[RPBE] Pb2HfZrO6 in R3m, at 3 GPa: hole mass (harmonic mean over directions) = 0.847 m_e
[DFT-PBEsol] NbW2Si6 in C222: density of states within about 0.2 eV of the Fermi level = 0.244 states/eV per atom
[DFT-PBE] YGa2N3 in P3m1, on the lattice of InGa2N3: computed band gap = 1.35 eV
[GLLB-SC] Bi2Sb2S3Te2Se, 2D form: hole mass (harmonic mean over directions) = 0.327 m_e
[DFT-PBE] KNaGe7 in P3m1: volume = 22.4 Å³ per atom
[DFT-PBEsol] LuSi2NbO8 in I-4m2, +2.4% biaxial strain in the (100) plane: volume = 11.1 Å³ per atom
[PBE+D3(BJ)] LiNbO2 in P3m1, at 6 GPa: change in volume = -4.253 %
[PBE+D3(BJ)] KH in Fm-3m: volume = 21.6 Å³ per atom [observed: volume = 23.15 Å³/atom (diffraction)]
[DFT-PBEsol] Zr2CoNiIn in Cmmm, +1.5% biaxial strain in the (001) plane: density of states within about 0.2 eV of the Fermi level = 0.633 states/eV per atom, energy relative to the unstrained cell = 4.267 meV/atom, mean in-plane stress, positive in tension = 2.968 GPa
[DFT-PBEsol] Pd6Ge2Si in P-6: lowest optical phonon at the zone centre (negative if imaginary) = 43.45 cm⁻¹
[DFT-PBE] GaAlO3 in Cm, +2% biaxial strain in the (100) plane: longest distance from O to its first shell of neighbours = 2.153 Å, strain normal to the (100) plane = -2.199 %
[DFT-r2SCAN] SnSe2O6 in Pa-3, -1.5% uniaxial strain along [001]: density = 4.455 g/cm³, mean distance to the nearest neighbour = 1.750 Å, shortest distance from O to its first shell of neighbours = 1.712 Å, longest distance from O to its first shell of neighbours = 1.714 Å, mean transverse strain = 0.570 % [observed: unstrained SnSe2O6 (α, cubic, Pa-3): density = 4.534 g/cm³ (single crystal, calculated from X-ray cell)]